Simulation summary

crystal	space group	experiment	functional	volume [Å³/atom]
Sm2Rh6BC	Fm-3m	-	DFT (PBEsol)	14.5
tetragonal SnLaN	P4/nmm, no. 129	-	GAM	26.2
hexagonal Zn4AuTa	P6/mmm, no. 191	-	r2SCAN meta-GGA	15.2
Pd2Si	Immm	Pd2Si (P-62m): volume 13.94 Å³/atom (diffraction)	r2SCAN meta-GGA	14.0